Calculations on tetragonal lithium orthoniobate (Li3NbO4) (#121) with optB86b-vdW yield an average volume per atom of 11.4 Å^3/atom. Experimentally, Li3NbO4 (C2/m) has a volume of 9.39 Å³/atom (20 K, diffraction). With r2SCAN, we obtain for Ni5Al (Cmmm) an average volume per atom of 10.8 Å^3/atom. Calculations on rhombohedral AlGaNP (#160) (at p = 6 GPa) with WC yield an average volume per atom of 14.7 Å^3/atom. Calculations on monoclinic ordered Ga0.25Sc0.75N (#12) with PBEsol yield an average volume per atom of 10.8 Å^3/atom. Calculations on rhombohedral ordered Mg0.4Cd0.4Hg0.2Te (#160) (biaxial ε∥ = -1.2%, (0001) plane) with r2SCAN yield an average volume per atom of 34.2 Å^3/atom. Calculations on tetragonal strontium orthosilicate (Sr2SiO4) (#139) with PBEsol yield an average volume per atom of 11.9 Å^3/atom. With PBEsol, we obtain for B2 calcium telluride an average volume per atom of 29.0 Å^3/atom. In the lab, CaTe (Fm-3m) shows a volume of 31.93 Å³/atom (diffraction). Calculations on triclinic AgAuCs2KP2Rb (#1) with SevenNet-l3i5 (machine-learned potential) yield an average volume per atom of 34.1 Å^3/atom. Calculations on orthorhombic ordered In0.8Al0.2P0.8As0.2 (#44) (biaxial ε∥ = -1.5%, (010) plane) with r²SCANh yield an average volume per atom of 24.5 Å^3/atom. With optB88-vdW, we obtain for rhombohedral ordered Sn0.75Ge0.25O2 (#148) an average volume per atom of 11.2 Å^3/atom. With PET-OMat-S (machine-learned potential), we obtain for orthorhombic CoGeY2 (#38) an average volume per atom of 21.5 Å^3/atom. With AM05, we obtain for trigonal CdSeSn (#156) an average volume per atom of 24.8 Å^3/atom. With r²SCAN+SOC, we obtain for orthorhombic IrSiY2 (#38) an average volume per atom of 22.0 Å^3/atom. With r2SCAN, we obtain for tetragonal Pd2Ta5 (#139) (biaxial ε∥ = +0.8%, (001) plane) an average volume per atom of 17.2 Å^3/atom. With HSE06, we obtain for monoclinic CTaV (#8) an average volume per atom of 12.2 Å^3/atom. Calculations on triclinic AgInS5Zn3 (#1) (at p = 3 GPa) with PBEsol yield an average volume per atom of 20.1 Å^3/atom. Calculations on monoclinic LaO9Sc5 (#8) with HSE06 yield an average volume per atom of 12.0 Å^3/atom. With HSE06, we obtain for hexagonal CoCu2Sn2 (#187) an average volume per atom of 16.1 Å^3/atom. With HSE06, we obtain for ScPd4ZnGa2 (P4/mmm) an average volume per atom of 15.2 Å^3/atom. With LDA, we obtain for tetragonal ordered K0.5Li0.5AlSi (#99) an average volume per atom of 21.7 Å^3/atom. With MS-PBEl, we obtain for CaSnSe2 (C2/m) an average volume per atom of 27.4 Å^3/atom. Calculations on orthorhombic AgSnZnZr (#47) with PBEsol yield an average volume per atom of 18.5 Å^3/atom. Calculations on tetragonal BaN2SrZn (#107) with SevenNet-l3i5 (machine-learned potential) yield an average volume per atom of 21.5 Å^3/atom. Calculations on monoclinic O8SnSr4Ti (#12) with SevenNet-0 (machine-learned potential) yield an average volume per atom of 14.7 Å^3/atom. Calculations on cubic ordered Mg0.75Cd0.25Se (#215) with PET-OMAD-S (machine-learned potential) yield an average volume per atom of 26.7 Å^3/atom. Calculations on tetragonal AuPt5 (#123) with TM yield an average volume per atom of 15.4 Å^3/atom. Calculations on B3GaAs4 (P3m1) with SevenNet-0 (machine-learned potential) yield an average volume per atom of 15.8 Å^3/atom. With PBEsol, we obtain for rhombohedral B2NP (#160) an average volume per atom of 8.7 Å^3/atom. Calculations on tetragonal AlCHfSc2 (#123) with LDA yield an average volume per atom of 17.0 Å^3/atom. With LDA, we obtain for tetragonal B5N4P (#82) an average volume per atom of 6.8 Å^3/atom. With HSE06, we obtain for trigonal Cd3Mg3Se5Te (#156) (under uniaxial strain of -1.6% in the [0001] direction) an average volume per atom of 28.5 Å^3/atom. With PBEsol, we obtain for Sn2SeS3 (R-3m) (+1.2% biaxial strain in the (0001) plane) an average volume per atom of 24.4 Å^3/atom.